Computed values

According to PET-OMAD-S (machine-learned potential), B4 magnesium selenide has a bulk modulus of 49 GPa. As measured, MgSe (Fm-3m) has a bulk modulus of 62.8 GPa (powder, energy-dispersive X-ray diffraction under pressure).

According to DFT (PBEsol), Nb4V3Mo2 [P-3m1] has a bulk modulus of 204 GPa.